Simulation summary

[DD-RSH-CAM] Zn3S2Te (space group I-4m2), -0.5% uniaxial strain along [001]: calculated Eg = 2.46 eV
[optB86b-vdW] B27 titanium monosilicide, +1% biaxial strain in the (001) plane, other dimensions held: calculated Eg = 0.00 eV [measured: unstrained TiSi (Pnma): band gap 0 eV (metallic, no gap)]
[HSEsol] Mg2Cd3S4Se (space group Imm2), +1.5% biaxial strain in the (001) plane: calculated Eg = 2.51 eV
[GGA-PBEsol] La2AsTe (space group R-3m), -0.5% biaxial strain in the (11-20) plane: calculated Eg = 0.00 eV
[HSE06 hybrid DFT] ordered Li3Sb0.5As0.5 (space group P4/mmm), 1 + 1 superlattice: calculated Eg = 1.39 eV
[r2SCAN+D3(BJ)] ordered SnS1.5Se0.5 (space group Pmn21): calculated Eg = 1.21 eV
[HSE06 hybrid DFT] Mg2CdZn3Te6 (space group P3m1): calculated Eg = 2.08 eV
[HSE06 hybrid DFT] ordered GeS0.75Se0.25Te (space group P3m1): calculated Eg = 0.00 eV
[WC] Y8Si5C (space group I-4), +1.2% biaxial strain in the (001) plane: calculated Eg = 0.00 eV
[HSE06 hybrid DFT] Ba2Nb2O7 (space group C2/m), -3% uniaxial strain along [010]: calculated Eg = 5.81 eV
[HSE06 hybrid DFT] Cu4Ni (space group C2/m): calculated Eg = 0.00 eV [measured: Cu0.8Ni0.2 (alloy): band gap 0 eV (metallic, no gap)]
[HSE06 hybrid DFT] In2Ga4P3Sb3 (space group P3m1): calculated Eg = 0.27 eV
[HSE06 hybrid DFT] B1 potassium fluoride, -1.6% biaxial strain in the (111) plane: calculated Eg = 8.17 eV [measured: unstrained KF (Fm-3m): band gap 10.9 eV]
[r2SCAN meta-GGA] MgZrTiO5 (space group Cmc21), at 4 GPa: calculated Eg = 3.79 eV
[HSE06 hybrid DFT] ordered Ba0.25Sr0.75S (space group Cmmm): calculated Eg = 3.33 eV
[HSEsol] YCu2Al3 (space group P6/mmm): calculated Eg = 0.00 eV